Simulation summary

RbInP (C2/m), (010) surface, 10.4 Å film by WC (remark: doubtful: it includes the strain energy of another functional's geometry) -> surface energy σ 0.48 J/m^2
kesterite CZGeS (I4̄, No. 82), Sc substituting for Cu (Sc_Cu) (site 1 of 2), substituted fraction x = 1/8 by AM05 (remark: doubtful) -> net magnetic moment of the simulation cell (spin only) 0.421 μB, largest local magnetic moment (spin contribution) 0.141 μB
hexagonal Ir₃La₇ (P6₃mc, No. 186), neutral missing La atom (v_La) (site 3 of 3), cell size N_atoms = 40 by DFT (PBEsol) -> electronic DOS in a window of about ±0.4 eV centered on the Fermi energy 1.039 states/eV per atom
tetragonal AlPt₃ (P4/mbm, No. 127), Ta substituting for Pt (Ta_Pt) (site 3 of 3), substituted fraction x = 1/24 by DFT (r2SCAN) (remark: doubtful: a label or description may not fit the structure that was computed) -> substitutional energy -1.17 eV
monoclinic ordered In₀.₁₂₅Ga₀.₈₇₅P₀.₆₂₅As₀.₃₇₅ (Pm, No. 6), neutral antisite As on the P sublattice (As_P) (site 3 of 5), 32-atom supercell, elemental reference states by SevenNet-0+D3(BJ) (machine-learned potential) -> formation enthalpy 0.13 eV
Hf₅ScC₆, (010) surface slab, ~10 Å thick ({110} of the parent cubic lattice), outermost Hf replaced by Ta by hybrid DFT (HSE06) -> theoretical bandgap 0.00 eV
Pd2Au2Al (I4/mmm), Zn substituting for Al, 1 in 5 by hybrid DFT (HSE06) -> substitutional energy 0.91 eV
hexagonal ordered TiPdIn₀.₅Ga₀.₅ (P6̄m2, No. 187), neutral antisite Ga on the In sublattice (Ga_In), 36-atom supercell, elemental reference states by DFT (r2SCAN) -> formation enthalpy -0.69 eV
monoclinic Zr₄BTe₄ (C2/m, No. 12), (010) face, 7.5 Å thick layer by DFT (PBEsol) -> electronic DOS in a window of about ±0.2 eV centered on the Fermi energy 0.389 states/eV per atom
Heusler CuNi₂Sb, (110) face, 4.2 Å thick layer by MS-B86bl -> electronic DOS in a window of about ±0.2 eV centered on the Fermi energy 0.857 states/eV per atom
monoclinic In₃GaN₃As (Pm, No. 6) by DFT-LDA -> electronic DOS in a window of about ±0.4 eV centered on the Fermi energy 0.099 states/eV per atom
orthorhombic YBaNO (Pca2₁, No. 29), (110) face, 10.9 Å thick layer by HISS -> theoretical bandgap 2.04 eV
trigonal CoZr₆Si₂ (P31m, No. 157), neutral O in an interstitial position (Oᵢ), 27-atom supercell, elemental reference states by hybrid DFT (HSE06) (remark: doubtful: it includes the strain energy of another functional's geometry) -> formation enthalpy -4.15 eV
orthorhombic Zn₁₁Ca₂Ba (Immm, No. 71) by DFT (PBEsol) -> speed of sound (longitudinal, polycrystalline) 4.024 km s⁻¹, shear sound speed (polycrystalline) 2.175 km s⁻¹, Debye temperature (elastic) 273.7 K
orthorhombic BiMnO₄ (Cmmm, No. 65), Cd substituting for Mn (Cd_Mn), substituted fraction x = 1/4 by DFT (r2SCAN) -> cell parameter a 6.760 angstrom, cell parameter along the b axis 6.647 angstrom, lattice parameter c 3.272 angstrom, average bond length at the dopant site (6 nearest neighbors) 2.221 angstrom, ΔV/V (per-atom volumes) 2.406 %
triclinic ordered Rb₀.₇₅K₀.₂₅Cl₂ (P1, No. 1) by PET-MAD-S 1.6 (machine-learned potential) -> bulk modulus K 12 GPa
rock-salt HgTe (Fm-3m) by DFT (PBEsol) -> average volume per atom 27.1 Å³ per atom; vs expt.: HgTe (F-43m): volume = 33.85 Å³/atom (diffraction)
tetragonal ordered ScTa₀.₅Nb₀.₅Ge (P4̄m2, No. 115) by PBEsol+DMFT -> maximum PM-phase persistent d-shell moment 0.109 μB, largest instantaneous d-shell moment m_inst 1.705 μB, quasiparticle mass enhancement 1.018
cubic YLaMg₄ (F4̄3m, No. 216) by MS1 -> electronic DOS in a window of about ±0.4 eV centered on the Fermi energy 0.962 states/eV per atom
Ta8Sn (I4/mmm), (110) surface, 13.9 Å film by DFT-LDA (remark: doubtful: it includes the strain energy of another functional's geometry) -> surface energy σ 3.32 J/m^2
WCo2Ni (I4/mmm) by rev-vdW-DF2 -> theoretical bandgap 0.00 eV
tetragonal ordered Ba₀.₂₅Sr₀.₇₅S (P4/mmm, No. 123), (110) face, 12.2 Å thick layer by PBEsol+D3(BJ) -> theoretical bandgap 2.31 eV
BaMgPt2Al (I-4m2) by mBEEF -> electronic DOS in a window of about ±0.4 eV centered on the Fermi energy 0.435 states/eV per atom
VHf₂S₄Te₂, neutral antisite vanadium on the Te sublattice in a sheet, 27-atom supercell, elemental reference states by hybrid DFT (HSE06) (remark: doubtful: it includes the strain energy of another functional's geometry) -> formation enthalpy 1.53 eV
trigonal VMnRbCl₆ (P312, No. 149), (112̄0) face, 12.6 Å thick layer by r2SCAN+rVV10 -> ionisation energy 6.32 eV
tetradymite (Bi2Te2S) (R-3m), I substituting for Te, 1 in 14 by HSE06+D3(BJ) -> substitutional energy 0.03 eV
orthorhombic Ti₄La₃SrO₁₂ (Pmm2, No. 25), neutral missing La atom (v_La) (site 1 of 3), 40-atom supercell, elemental reference states by r2SCAN+SOC -> formation enthalpy 2.53 eV
orthorhombic In₄Ni₂MgCa (Amm2, No. 38), Zr substituting for Ca (Zr_Ca), substituted fraction x = 1/4 by DFT (PBEsol) -> electronic DOS in a window of about ±0.4 eV centered on the Fermi energy 0.452 states/eV per atom
orthorhombic InZn₅Zr₆ (Immm, No. 71), (001) face, 19.6 Å thick layer by HSEsol -> theoretical bandgap 0.00 eV
Ba5Ca (Amm2), (010) surface, 8.5 Å film by DFT-LDA (remark: doubtful: the cells may differ in a second way, such as a distortion that only some of them made, so their differences needn't come from the stated change) -> electronic DOS in a window of about ±0.2 eV centered on the Fermi energy 0.955 states/eV per atom
orthorhombic lithium manganese dioxide (Fddd, No. 70), neutral O self-interstitial (Oᵢ), cell size N_atoms = 32 by PBEsol0 -> theoretical maximum bandgap in the neighbourhood of the Fermi energy 4.122 eV, theoretical electronic gap between occupied and empty levels 4.122 eV, net magnetic moment of the simulation cell (spin only) 0.000 μB, largest local magnetic moment (spin contribution) 3.443 μB
rhombohedral V₂TiHf₄N₇ (R3m, No. 160), Zr substituting for Hf (Zr_Hf) (site 4 of 4), 25% Zr-doped by hybrid DFT (HSE06) (remark: not the ground state; doubtful) -> electronic DOS in a window of about ±0.4 eV centered on the Fermi energy 0.341 states/eV per atom